{"compound": "MgScRu", "space_group": "P-62m", "method": "MACE-MPA-0 (machine-learned potential)", "lowest optical phonon frequency at Γ (imaginary shown as negative) [1/cm]": 66.04}
{"compound": "K₆S₂Se", "space_group": "#139", "method": "PBEsol", "orientationally averaged refractive index in the long-wavelength limit": 1.798, "signed birefringence (nε − nω)": 0.000}
{"compound": "KH₂N", "space_group": "#11", "method": "HSE06", "computed band gap Eg [eV]": 3.61}
{"compound": "MgAl₂Se₄", "space_group": "#111", "method": "MS2", "CBM effective mass [m₀]": 0.25}
{"compound": "alpha-MgCl2", "space_group": "R-3m", "method": "HSE06+D3", "volume [Å³ per atom]": 22.9, "measured": "volume = 21.88 Å³/atom (diffraction)"}
{"compound": "ordered Ga₀.₇₅Al₀.₂₅N", "space_group": "#38", "system": "uniaxial [001] strain of +1.5%", "method": "PET-OMat-S (machine-learned potential)", "E_strained − E_unstrained [meV per atom]": 1.441, "tension-positive uniaxial stress [GPa]": 2.750}
{"compound": "Ag₄Pt₂GaGe", "space_group": "#187", "method": "r²SCAN", "volume [Å³ per atom]": 17.6}
{"compound": "ordered ZnS₀.₂₅Se₀.₇₅", "space_group": "#160", "method": "HSE06", "computed band gap Eg [eV]": 2.49}
{"compound": "ordered GaSb₀.₈₇₅As₀.₁₂₅", "space_group": "#216", "method": "PBEsol", "volume [Å³ per atom]": 27.8}
{"compound": "BiO₂", "space_group": "#15", "method": "HSE06", "computed band gap Eg [eV]": 2.51, "measured": "optical gap = 2.0 eV (at an unstated temperature)"}
{"compound": "Ta₂W₃Ni", "space_group": "#166", "method": "MACE-MPA-0 (machine-learned potential)", "elastic constant C44 [GPa]": 84.58, "Poisson's ratio (Voigt–Reuss–Hill average)": 0.343, "longitudinal sound velocity vl (polycrystalline) [km/s]": 4.978, "transverse acoustic velocity vT in polycrystalline form [km/s]": 2.432, "Debye temperature ΘD from the average sound velocity [K]": 320.6}
{"compound": "MgAgAsO4", "space_group": "Cmcm", "method": "PBEsol", "volume [Å³ per atom]": 12.0}
{"compound": "Sr₄Sb₂O", "space_group": "#107", "system": "+2.4% biaxial strain parallel to (001)", "method": "HSE06", "computed band gap Eg [eV]": 1.51}
{"compound": "Al₄N₂PSb", "space_group": "#6", "system": "uniaxial [001] strain of +1.5%", "method": "PBEsol", "longest Sb bond length in the first coordination shell [angstrom]": 2.643, "average transverse strain [%]": -0.440}
{"compound": "Pt₂Cu₅Ni", "space_group": "#139", "method": "PET-OMAD-S (machine-learned potential)", "remark": "without LO-TO splitting", "top zone-centre optical mode [1/cm]": 255}
{"compound": "NaCl-type CsF", "system": "uniaxial [001] strain of -0.8%", "method": "GW (G0W0 from PBE)", "computed minimum direct band gap [eV]": 8.570}
{"compound": "CuP", "space_group": "#63", "system": "at the lattice parameters of RuP", "method": "r²SCAN", "density of states within about 0.2 eV of the Fermi energy [states/eV per atom]": 0.395, "polarization-averaged intraband plasma energy [eV]": 6.714, "ρ0λ averaged over transport directions [10⁻¹⁶ Ω m²]": 9.644}
{"compound": "HfZr₂Ru₃Fe₃Si₃", "space_group": "#44", "method": "AM05", "remark": "doubtful: the gap is so narrow that the bands may be inverted", "directional harmonic mean hole mass ⟨1/mh*⟩⁻¹ [m₀]": 0.194}
{"compound": "TaPd₂Al", "space_group": "#123", "method": "r²SCAN", "unit-cell parameter a [angstrom]": 2.886, "unit-cell edge length c [angstrom]": 7.232, "density [g/cc]": 11.60, "average nearest-neighbor distance [angstrom]": 2.664, "average distance between Pd and its 13 nearest neighbours [angstrom]": 2.816}
{"compound": "ordered Hg₀.₂₅Zn₀.₇₅S₀.₅Te₀.₅", "space_group": "#156", "method": "Stillinger-Weber (force field)", "G_Hill [GPa]": 28.72, "Hill Young's modulus EH [GPa]": 77.42, "elastic constant C11 [GPa]": 140.8, "elastic constant C12 [GPa]": 76.69, "elastic constant C13 [GPa]": 57.58, "elastic constant C33 [GPa]": 110.3}
{"compound": "FeSn₄", "space_group": "#139", "method": "HSE12s", "computed band gap Eg [eV]": 0.00}
{"compound": "SrMgC2O6", "space_group": "R-3", "method": "HSEsol", "volume [Å³ per atom]": 11.2}
{"compound": "BSe", "space_group": "R-3m", "system": "-1% biaxial strain in the (0001) plane", "method": "r2SCAN+D3(BJ)", "unit-cell parameter a [angstrom]": 3.219, "unit-cell edge length c [angstrom]": 21.24, "density [g/cc]": 4.695, "average nearest-neighbor distance [angstrom]": 1.878, "shortest center-to-vertex distance in the Se coordination polyhedron [angstrom]": 2.076, "longest Se bond length in the first coordination shell [angstrom]": 2.076}
{"compound": "Ca2EuLa3Zn3In3", "space_group": "Imm2", "method": "HSE06", "magnetic moment per atom [Bohr magnetons per atom]": 0.60}